[r2SCAN+U] cubic MnGa2O4 (Fd-3m): net magnetization = 0.00 μB per atom
[r2SCAN+U] GeVO4 (Cmmm): net magnetization = 0.00 μB per atom
[r2SCAN+U] monoclinic Ca2MnTaO6 (P2_1/m): net magnetization = 0.00 μB per atom
[r2SCAN+U] trigonal CaMnTeO6 (P312): net magnetization = 0.00 μB per atom
[r2SCAN meta-GGA] orthorhombic CuMg3O4 (Cmmm): net magnetization = 0.00 μB per atom
[r2SCAN+U] triclinic V4OF11 (P1): net magnetization = 0.44 μB per atom
[r2SCAN+U] triclinic Hf2MoO6 (P-1): net magnetization = 0.22 μB per atom
[r2SCAN meta-GGA] spinel Co3Se4: net magnetization = 0.00 μB per atom
[r2SCAN+U] monoclinic Ba2YWO6 (C2/m): net magnetization = 0.00 μB per atom
[r2SCAN meta-GGA] triclinic Ag2CrF8 (P-1): net magnetization = 0.00 μB per atom
[r2SCAN meta-GGA] AgZnCr4Se8 (F-43m): net magnetization = 0.80 μB per atom
[r2SCAN+U] PbCo2(HPO3)3 (Cm): net magnetization = 0.00 μB per atom
[r2SCAN+U] tetragonal Ni(VO)2(PO4)2·4H2O (I4/m): net magnetization = 0.15 μB per atom
[r2SCAN+U] monoclinic Ba2VOF6 (Cc): net magnetization = 0.10 μB per atom
[r2SCAN+U] orthorhombic NiPt3O6 (Cmmm): net magnetization = 0.00 μB per atom
[r2SCAN+U] monoclinic Ca2NbVO6 (P2_1/c): net magnetization = 0.00 μB per atom
[r2SCAN meta-GGA] samsonite (Ag4MnSb2S6): net magnetization = 0.00 μB per atom
[r2SCAN+U] triclinic FeGeF6 (P-1): net magnetization = 0.00 μB per atom
[r2SCAN meta-GGA] cubic Bi13O20 (I23): net magnetization = 0.03 μB per atom
[r2SCAN+U] AgCrF5 (C2/m): net magnetization = 0.00 μB per atom
[r2SCAN+U] monoclinic TiNbO4 (C2/m): net magnetization = 0.00 μB per atom
[r2SCAN+U] orthorhombic MnFe3O5 (Cmcm): net magnetization = 0.00 μB per atom
[r2SCAN meta-GGA] Ba4Cu2Sc2O9 (Fmmm): net magnetization = 0.00 μB per atom
[r2SCAN meta-GGA] Heusler Pd2MnSb (Fm-3m): net magnetization = 1.11 μB per atom; vs measured: saturation moment per atom = 1.1 μB (powder)
[r2SCAN+U] monoclinic Rb2LiVCl6 (C2/m): net magnetization = 0.20 μB per atom
[r2SCAN+U] monoclinic SrNiSi2O6 (C2/c): net magnetization = 0.00 μB per atom
[r2SCAN+U] triclinic Cr8O21 (P-1): net magnetization = 0.00 μB per atom
[r2SCAN meta-GGA] triclinic IrP2O7 (P-1): net magnetization = 0.00 μB per atom
[r2SCAN+U] orthorhombic Ca2FeGaO5 (Pnma): net magnetization = 0.00 μB per atom
[r2SCAN meta-GGA] monoclinic Gd2OS2 (P2_1/c): net magnetization = 0.00 μB per atom
[r2SCAN meta-GGA] hexagonal TiCrP (P-62m): net magnetization = 0.09 μB per atom
[r2SCAN meta-GGA] cubic Cu6ZnO8 (Fm-3m): net magnetization = 0.13 μB per atom